Calculated properties

We ran LDA on ordered SnS0.75Se1.25 (Cm) (-1% biaxial strain in the (100) plane) and found that its volume per atom is 23.4 Å³/atom.
We ran SevenNet-l3i5 (machine-learned potential) on PdPtNi2Si4 (Pm) and found that its formation enthalpy is -0.54 eV/atom.
When ordered Na0.5Li0.5Cl (Amm2) is calculated with PBEsol, the crystal density is 2.058 g/cm^3, the mean nearest-neighbor separation is 2.493 angstrom, the lattice parameter along the a axis is 3.672 angstrom, the b lattice parameter is 3.520 angstrom, the c lattice constant is 12.59 angstrom and the mean Li-site bond distance (CN = 5) is 2.569 angstrom.
When WAs2 (I4/mmm) is calculated with r2SCAN, the density of states N(E) averaged over approximately E_F ± 0.2 eV is 0.780 states/eV per atom and the mean magnitude of the group velocity on the Fermi surface is 4.847 10⁵ m/s.
We ran LDA on B2CS (R3m) and found that its calculated band gap E_g is 0.79 eV.
When ordered GeS0.4Se0.6 (C2/m) (at 1.5 GPa) is calculated with r2SCAN, the lattice parameter along the a axis is 12.87 angstrom, the b lattice parameter is 3.882 angstrom, the c lattice constant is 9.491 angstrom, the crystal density is 5.344 g/cm^3, the mean nearest-neighbor separation is 2.708 angstrom and the minimum first-shell coordination distance d_min of S is 2.684 angstrom.
When ordered PbS0.25Se0.25Te0.5 (Pmm2) (+1.6% biaxial strain in the (010) plane) is calculated with r2SCAN, the calculated minimum vertical band gap is 0.762 eV.
When ZrSi5N8 (R-3m) is calculated with PET-OMat-S (machine-learned potential), the frequency of the lowest Γ-point optical mode (negative values denote imaginary frequencies) is 102.6 cm^-1.
When Mg3SSeTe (Imm2) is calculated with MACE-MPA-0 (machine-learned potential), the volume per atom is 28.1 Å³/atom.
We ran r2SCAN on NbMnSi (P-62m) and found that its density of states N(E) averaged over approximately E_F ± 0.2 eV is 0.603 states/eV per atom, its spin polarisation near the Fermi level is 10.33 % and its maximum spin magnetic moment on a single atom is 3.080 μB.
We ran rev-vdW-DF2 on Hf6TaNbC8 (C2/m) (-3% biaxial strain in the (001) plane) and found that its calculated band gap E_g is 0.00 eV.
We ran PBEsol on SrZnAsF (P4/nmm) (on the lattice of SrZnPF) and found that its m_e* is 0.22 m₀.
When MgAl (Imma) is calculated with LDA (remark: doubtful: it includes the strain energy of another functional's geometry), the energy relative to the ordered R-3m structure is -16.88 meV atom⁻¹.
We ran PET-OMAD-S (machine-learned potential) on TaWMoAs3 (P3m1) (remark: without LO-TO splitting) and found that its highest-frequency Γ mode without LO–TO splitting is 291 cm^-1.
When HfNbV2S8 (P2/m) is calculated with r2SCAN (remark: doubtful: it includes the strain energy of another functional's geometry), the formation enthalpy is -1.04 eV/atom.
When ScInGa2O6 (P-3m1) (-1% biaxial strain in the (0001) plane) is calculated with PBEsol, the calculated minimum vertical band gap is 2.353 eV.
We ran MACE-MPA-0 (machine-learned potential) on Sn2GeSiO8 (Cmm2) (+3% biaxial strain in the (010) plane) and found that its frequency of the lowest Γ-point optical mode (negative values denote imaginary frequencies) is 83.62 cm^-1.
When NiPtF6 (R-3) (-0.75% biaxial strain in the (0001) plane) is calculated with LDA, the strain along the (0001) plane normal is 0.731 %.
When cubic disilver oxide is calculated with r2SCAN, the volume per atom is 17.9 Å³/atom. Experimentally, it has a volume of 17.98 Å³/atom (diffraction).
We ran LDA on EuGe2-type calcium disilicide (-1.5% biaxial strain in the (11-20) plane) and found that its volume per atom is 19.9 Å³/atom. In experiments on unstrained CaSi2 (P-3m1), the volume is 22.25 Å³/atom (diffraction).
We ran LDA on scandium orthoaluminate (ScAlO3) (C2/m) (+4.5% biaxial strain in the (001) plane, other dimensions held) and found that its directional harmonic mean hole mass ⟨1/m_h*⟩⁻¹ is 2.345 m₀.
When CuPt-ordered GaP0.5As0.5 (R3m) is calculated with PET-OMAD-S+D3(BJ) (machine-learned potential), the formation enthalpy is -0.31 eV/atom.
We ran PBE on BaNbIr6Si4 (P6/mmm) (remark: doubtful: it includes the strain energy of another functional's geometry) and found that its formation enthalpy is -0.33 eV/atom.
We ran LDA (VWN) on Hf3SnO8 (Cmmm) and found that its calculated band gap E_g is 1.94 eV.
We ran rev-vdW-DF2 on ordered W0.5Mo0.5Se0.25Te1.75 (Pm) (+2% biaxial strain in the (001) plane, other dimensions held) and found that its calculated band gap E_g is 0.00 eV.
When a two-dimensional crystal of Ga4N3Cl3 is calculated with LDA (remark: doubtful), the E_vac − E_VBM is 6.79 eV.
We ran r2SCAN on Al4Hf3C6 (R-3m) (+0.75% biaxial strain in the (0001) plane) (remark: doubtful: the k-mesh, or the interpolation on it, may be too coarse) and found that its density of states N(E) averaged over approximately E_F ± 0.4 eV is 0.130 states/eV per atom.
We ran PBEsol on PtCoSe2 (R-3m) and found that its calculated band gap E_g is 0.00 eV.
When NaCuFeO2 (Pnma) is calculated with r2SCAN, the magnetization M is 0.80 μ_B/atom.
When ordered AlSb0.25P0.75 (P-43m) (+1% uniaxial strain along [001]) is calculated with GFN1-xTB (tight binding), the frequency of the lowest Γ-point optical mode (negative values denote imaginary frequencies) is 74.77 cm^-1.
When CdPbSeTe (R3m) is calculated with MACE-MPA-0 (machine-learned potential), the bulk elastic modulus is 38 GPa.
We ran PBE on cubic lanthanum aluminium oxide (remark: doubtful) and found that its directional harmonic mean hole mass ⟨1/m_h*⟩⁻¹ is 0.913 m₀.